DFT results

crystal & symmetry & method & volume [Å³/atom] & lab value \\
\hline
Ti$_5$NbSb$_2$ & P-4m2 & DFT-r2SCAN & 17.9 & - \\
YMg$_5$In$_6$ & Immm & DFT-r2SCAN & 23.2 & - \\
WGa$_4$ & Im-3m & DFT-r2SCAN & 20.0 & - \\
Na$_2$OsO$_5$(O$_2$) & P2$_1$ & DFT-r2SCAN & 16.5 & - \\
AuGa$_2$Cl$_8$ & C2/m & r2SCAN+rVV10 & 26.8 & - \\
KBaRhH$_6$ & F-43m & DFT-r2SCAN & 14.3 & - \\
CsKGeSe3 & C2/m & r2SCAN+rVV10 & 33.9 & - \\
ZnMn$_2$O$_6$ & P-31m & r2SCAN+U & 9.8 & - \\
Nb$_3$C$_2$ & Fddd & DFT-r2SCAN & 13.1 & - \\
Ti$_2$RuZn & P4/mmm & DFT-r2SCAN & 14.8 & - \\
BaSr$_2$Pt$_2$ & P4/mbm & DFT-r2SCAN & 30.1 & - \\
Fe$_2$ZrAl & Fm-3m & DFT-r2SCAN & 14.8 & - \\
C$_3$H$_7$MnNO$_7$ & P2$_1$2$_1$2$_1$ & r2SCAN+U+rVV10 & 10.3 & volume 10.78 Å³/atom (293 K, diffraction) \\
NbPt$_{12}$Zn$_3$ & P4/mmm & DFT-r2SCAN & 15.0 & - \\
Y$_2$S & P-3m1 & r2SCAN+rVV10 & 25.8 & - \\
W$_3$IrB$_3$ & Cmcm & DFT-r2SCAN & 11.1 & - \\
Nb$_2$WPd & Cmmm & DFT-r2SCAN & 16.5 & - \\
LaNi$_2$BiAs & P4/nmm & DFT-r2SCAN & 19.6 & - \\
FeV(PO$_4$)$_2$(OH)$_2$ & P-1 & r2SCAN+U & 10.2 & - \\
Ni(IO$_3$)$_2$·2H$_2$O & Pbca & r2SCAN+rVV10 & 11.8 & volume 12.27 Å³/atom (diffraction) \\
Na$_4$Pu$_3$SbS$_8$ & R-3m & DFT-r2SCAN & 23.6 & - \\
ZnNi$_5$Se$_8$ & F-43m & DFT-r2SCAN & 18.5 & - \\
CaNpCl$_6$ & R-3 & r2SCAN+rVV10 & 28.1 & - \\
ScMo$_2$Al & P4mm & DFT-r2SCAN & 17.0 & - \\
AuGaTe$_2$ & P1 & r2SCAN+rVV10 & 30.2 & - \\
NbFeAl & P-62m & DFT-r2SCAN & 14.6 & - \\
Nb$_3$Ir$_4$Zn & P4/mmm & DFT-r2SCAN & 15.3 & - \\
MgCd$_2$I$_6$ & C2/m & r2SCAN+rVV10 & 35.5 & - \\
K6InSb3 & P1 & r2SCAN+rVV10 & 40.1 & - \\
BaS2F10 & C2/c & r2SCAN+rVV10 & 14.2 & - \\
In$_3$PaSn$_2$Te$_6$ & C2/m & r2SCAN+rVV10 & 33.6 & - \\
Ti$_5$VMn$_6$ & Immm & DFT-r2SCAN & 13.7 & - \\